Crystal & Symmetry & Theory & Remark & Result & observed \\
\hline
Na$_2$In$_2$GeS$_6$ & Cc & revTPSS & - & cell length a 12.133 Å; b 8.041 Å; lattice parameter c 12.406 Å; crystallographic angle β 108.27 degrees & a = 12.165, b = 7.821, c = 12.236 Å (single crystal, 293 K, single-crystal X-ray diffraction, on the paper's own axes) \\
skutterudite CoSb$_3$ & - & r2SCAN meta-GGA & without LO-TO splitting & highest-frequency Γ mode without LO–TO splitting 268 cm⁻¹ & highest zone-centre phonon = 275 cm⁻¹ (skutterudite, highest infrared-active F_u mode, far-infrared spectroscopy) \\
TbVO$_4$ & I4$_1$/amd & BLYP & - & cell length a 7.291 Å; lattice parameter c 6.395 Å & a = 7.177, c = 6.329 Å \\
Ag$_2$PdO$_2$ & Immm & vdW-DF2 & - & ΔE$_f$ -0.41 eV per atom & - \\